Simulation summary

[PET-OMat-S (machine-learned potential)] Si2CGe in R3m, -1.5% uniaxial strain along [0001]: volume per atom = 15 Å³ per atom
[GW (G₀W₀@PBE)] Ge2STe in Cm, under biaxial strain of -1% in the (100) plane: theoretical bandgap energy = 0.5 eV
[DFT-PBE] inverse perovskite lithium barium fluoride: lowest optical phonon frequency at Γ (imaginary shown as negative) = 107.7 1/cm, direction-averaged optical dielectric constant = 2.589, n_avg (long-wavelength limit, mean over directions) = 1.609, extraordinary minus ordinary refractive index = 0.000; vs expt.: refractive index 1.5 (at 589 nm)
[DFT (r2SCAN)] Al2GaN3 in Cm, Cm ordering, 39% unlike pairs (remark: doubtful: it includes the strain energy of another functional's geometry): relative energy taking the Cm atomic ordering with 44% unlike-species pairs as zero = -0.729 meV per atom
[GW (G₀W₀@LDA)] MgHgBr4 in P-4m2: theoretical smallest valence-to-conduction band gap at the same k-point = 3.440 eV
[SCAN] Y2Sc2AlN5 in C2/m: electron band mass = 0.30 m_e
[rVV10] GePbSe2Te, isolated sheet, at the lattice parameters of PbSnSe2Te: average nearest-neighbor distance = 2.843 Å, thickness excluding van der Waals radii = 7.235 Å, ⟨dNN⟩ (Ge site, 6-fold coordination) = 2.862 Å
[PET-OMAD-S (machine-learned potential)] germanium dioxide in P3_221, pressure: 9 GPa: volume per atom = 11 Å³ per atom; vs expt.: GeO2 (P3221) at ambient pressure: volume 13.53 Å³/atom (diffraction)
[SevenNet-0 (machine-learned potential)] Hf2P in P-62m: volume per atom = 18 Å³ per atom
[rVV10] Nb5P6 in P63/mcm: density of states within about 0.4 eV of the Fermi energy = 0.521 states/eV per atom
[DFT-PBEsol] CaHfNbO6Rb in F-43m (remark: without LO-TO splitting): top zone-centre optical mode = 877 1/cm
[PET-MAD-S 1.6 (machine-learned potential)] Ti8Si7Ge in Fmmm: lowest optical phonon frequency at Γ (imaginary shown as negative) = 83.16 1/cm